Computed values

With r2SCAN+rVV10, we obtain for NaMnO$_2$ (sodium manganese dioxide) (space group P-1) a calculated band gap of 2.0 eV.

With HSE06@PBE, we obtain for TaPO$_5$ (space group C2/c) (remark: doubtful: the k-points may have missed a band edge, or a crossing of bands) a calculated band gap of 5.6 eV.

Calculations on In4Sb3P (space group P-43m) with DFT (PBEsol) yield a calculated band gap of 0.0 eV.

With DFT (PBEsol), we obtain for beta-MgCl2 (space group P-3m1) (+1.5% biaxial strain in the (0001) plane, other dimensions held) a calculated band gap of 5.2 eV. When unstrained MgCl2 (R-3m) is measured, the band gap is 7.5 eV (estimated from Cl K X-ray emission and absorption spectra).

With HSE03, we obtain for Al$_3$NAsSb (space group P3m1) a calculated band gap of 0.0 eV.

Calculations on HInO$_2$ (space group Pmn2$_1$) (-1.2% equibiaxial strain in (001)) with PBE0@PBE yield a calculated band gap of 4.1 eV. Experiment gives HInO2 (Pmn21) an optical gap of 3.7 eV (at an unstated temperature, by diffuse reflectance, on a powder).

Calculations on Ti$_3$MoSi$_3$Ge (space group Pm) with r2SCAN+rVV10 yield a calculated band gap of 0.0 eV.

Calculations on ordered Ga$_{0.625}$Al$_{0.375}$Se (space group P3m1) (+3% equibiaxial strain in (0001)) with PBE+D2 yield a calculated band gap of 0.6 eV.

With DFT (PBEsol), we obtain for Mo3Ru3Co (space group R3m) (+3% biaxial strain in the (0001) plane, other dimensions held) a calculated band gap of 0.0 eV.

With GLLB-SC, we obtain for wurtzite zinc(II) selenide (space group P6$_3$mc) a calculated band gap of 2.4 eV. In the lab, it shows a band gap of 2.8 eV (wurtzite, 0 K, direct).

With HSE06 hybrid DFT, we obtain for K2MgC2O6 (space group R-3m) a calculated band gap of 6.1 eV.

Calculations on SiCN$_2$H$_5$BrCl$_2$ (space group Pmm2) (at 0.5 GPa) with HSE06@PBE yield a calculated band gap of 1.8 eV.